Simulation summary

We ran MACE-MPA-0 (machine-learned potential) on tetragonal Al2Ga (space group I4/mmm, no. 139) and found that its volume is 16.9 Å³ per atom.
When trigonal CdMg3O4 (space group P3m1, no. 156) is calculated with DFT-PBEsol, the volume is 12.9 Å³ per atom.
We ran MEAM (force field) on MnFe2Co4Ni5 (space group Pmmm) (+2.4% uniaxial strain along [001]) and found that its volume is 11.3 Å³ per atom.
When trigonal S2Se2VZr (space group P-3m1, no. 164) (+3% biaxial strain in the (0001) plane) is calculated with PBE+D3(BJ), the volume is 20.9 Å³ per atom.
When red lead (O4Pb3) (+2% uniaxial strain along [100]) is calculated with DFT-PBEsol, the volume is 18.5 Å³ per atom. As measured, unstrained O4Pb3 (P42/mbc) has a volume of 18.20 Å³/atom (293 K, diffraction).
We ran PET-MAD-S 1.6 (machine-learned potential) on cubic Ga3Ir4Si (space group Im-3m, no. 229) and found that its volume is 13.6 Å³ per atom.
When tetragonal Al5CuMo2 (space group P4/mmm, no. 123) is calculated with DFT-PBE, the volume is 14.8 Å³ per atom.
We ran PET-OMat-S (machine-learned potential) on NaAuBr2 (space group R-3m) (at 1 GPa) and found that its volume is 25.3 Å³ per atom.
We ran DFT-PBE on trigonal SZn (space group P3m1, no. 156) and found that its volume is 20.2 Å³ per atom. Experimentally, SZn (4-layer polytype, P63mc) has a volume of 19.81 Å³/atom (diffraction).
When hexagonal AsSe4V (space group P-6m2, no. 187) is calculated with PBE+D3(BJ), the volume is 20.9 Å³ per atom.
When monoclinic KMnP2S7 (space group C2, no. 5) is calculated with DFT-PBE, the volume is 25.4 Å³ per atom.
We ran PET-OMat-S (machine-learned potential) on CuAu-ordered GaAlN2 (space group P-4m2) (-2% uniaxial strain along [001]) and found that its volume is 11.1 Å³ per atom.
When monoclinic C2Nb2Sr (space group P2/m, no. 10) (+2% biaxial strain in the (010) plane) is calculated with BLYP, the volume is 19.0 Å³ per atom.
When double perovskite Ba2BiO6Y (at 2.5 GPa) is calculated with DFT-PBEsol, the volume is 15.4 Å³ per atom. Experiment gives Ba2BiO6Y (Fm-3m) at ambient pressure a volume of 15.73 Å³/atom (diffraction).
We ran DFT-PBEsol on Cr2O3 (space group R-3c) and found that its volume is 9.6 Å³ per atom. Experimentally, Cr2O3 (R-3c) has a volume of 9.65 Å³/atom (diffraction).
We ran DFT-PBEsol on cubic BaH2 (space group Fm-3m, no. 225) and found that its volume is 20.6 Å³ per atom. In the lab, BaH2 (Pnma) shows a volume of 18.54 Å³/atom (diffraction).
When AlBN2 (space group C2/m) is calculated with LDA+SOC, the volume is 10.3 Å³ per atom.
We ran DFT-PBEsol on tetragonal AlNbO7Sr3 (space group I4mm, no. 107) and found that its volume is 13.0 Å³ per atom.
When rhombohedral AgCoMo3Nb3 (space group R3, no. 146) (+1.5% biaxial strain in the (0001) plane) is calculated with MACE-MPA-0 (machine-learned potential), the volume is 16.3 Å³ per atom.
We ran DFT-r2SCAN on orthorhombic FeH2MnO4 (space group Pmc2_1, no. 26) (at 4 GPa) and found that its volume is 8.2 Å³ per atom.
We ran MACE-MPA-0 (machine-learned potential) on tetragonal NbO8Zr3 (space group I4/mmm, no. 139) and found that its volume is 11.2 Å³ per atom.
When trigonal GeSi (space group P3m1, no. 156) is calculated with DFT-PBEsol, the volume is 21.3 Å³ per atom.
We ran DFT-PBE on hexagonal AlO6ScY2 (space group P-6m2, no. 187) (at 6 GPa) and found that its volume is 12.4 Å³ per atom.
When cubic CaMnO3 is calculated with CHGNet 0.3.0 (machine-learned potential) (remark: not the ground state), the volume is 11.0 Å³ per atom.